Calculated properties

## LaRh6Si4 (space group P-6m2)
r²SCAN results
cell volume per atom: 14.8 Å³/atom

## Y5Sn3 (space group P6_3/mcm)
r²SCAN results
cell volume per atom: 28.6 Å³/atom
experimental value: volume = 28.03 Å³/atom (diffraction)

## La2MgPtO6 (space group R-3)
r²SCAN results
cell volume per atom: 12.4 Å³/atom

## lanthanum zinc titanate (La2ZnTiO6) (space group R-3)
r²SCAN results
cell volume per atom: 12.3 Å³/atom
experimental value: La2ZnTiO6 (P21/c): volume = 12.33 Å³/atom (diffraction)

## SrAg2ZrCl8 (space group P-1)
r²SCAN+rVV10 results
cell volume per atom: 26.1 Å³/atom

## Tm2Pd2Pb (space group P4/mbm)
r²SCAN results
cell volume per atom: 21.4 Å³/atom
experimental value: volume = 21.30 Å³/atom (diffraction)

## K2PdPtO4 (space group Amm2)
r²SCAN results
cell volume per atom: 18.9 Å³/atom

## C6H4N4S (space group Pbcn)
r²SCAN+rVV10 results
cell volume per atom: 10.9 Å³/atom
experimental value: volume = 11.43 Å³/atom (123 K, diffraction)

## Bi4V2O11 (space group C2)
r²SCAN results
cell volume per atom: 13.8 Å³/atom

## RbKSnS3 (space group P-1)
r²SCAN+rVV10 results
cell volume per atom: 30.7 Å³/atom

## Ca3EuBr8 (space group R-3m)
r²SCAN+rVV10 results
cell volume per atom: 32.9 Å³/atom

## Ca2Pt4Ge3 (space group Cmce)
r²SCAN results
cell volume per atom: 17.9 Å³/atom

## Li5V(PO4)2F2 (space group P2_1/c)
r²SCAN+U results
cell volume per atom: 9.8 Å³/atom
experimental value: volume = 9.89 Å³/atom (150 K, diffraction)

## Sc4RuAl (space group C2/c)
r²SCAN results
cell volume per atom: 21.8 Å³/atom

## ScZrCu (space group C2/m)
r²SCAN results
cell volume per atom: 19.4 Å³/atom

## La2NiRu2 (space group Immm)
r²SCAN results
cell volume per atom: 21.0 Å³/atom

## trinickel boride (Ni3B) (space group P2_1/m)
r²SCAN results
cell volume per atom: 9.3 Å³/atom
experimental value: Ni3B (Pnma): volume = 9.48 Å³/atom (293 K, diffraction)

## Y10Os2Br15 (space group P-1)
r²SCAN+rVV10 results
cell volume per atom: 30.2 Å³/atom

## Cu2HfGa (space group P63/mmc)
r²SCAN results
cell volume per atom: 14.8 Å³/atom

## antimony pentoxide (Sb2O5) (space group C2/c)
r²SCAN results
cell volume per atom: 11.5 Å³/atom
experimental value: volume = 11.37 Å³/atom (diffraction)

## Ba8IrAu2Zn (space group P2/m)
r²SCAN results
cell volume per atom: 48.0 Å³/atom

## C12H12Br2CuN2 (space group C2/c)
r²SCAN+rVV10 results
cell volume per atom: 10.4 Å³/atom

## C12H12BiBr3N2 (space group P-1)
r²SCAN+rVV10 results
cell volume per atom: 12.8 Å³/atom

## YSnBi (space group Cmcm)
r²SCAN+rVV10 results
cell volume per atom: 27.8 Å³/atom

## Ti2Ni2RhIrGa2 (space group P-4m2)
r²SCAN results
cell volume per atom: 13.5 Å³/atom

## Na3SiS3 (space group P21/c)
r²SCAN results
cell volume per atom: 21.6 Å³/atom

## La2Au3InGe4 (space group P-4m2)
r²SCAN results
cell volume per atom: 21.8 Å³/atom

## Y6RhBi2 (space group P-62m)
r²SCAN+rVV10 results
cell volume per atom: 27.9 Å³/atom

## CuAu6Al2 (space group Fmmm)
r²SCAN results
cell volume per atom: 16.1 Å³/atom

## Y2PdAl (space group P4/mmm)
r²SCAN results
cell volume per atom: 22.5 Å³/atom

## NbZn2Al (space group P4/mmm)
r²SCAN results
cell volume per atom: 15.0 Å³/atom

## C17H26N2O9 (space group P1)
r²SCAN+rVV10 results
cell volume per atom: 8.6 Å³/atom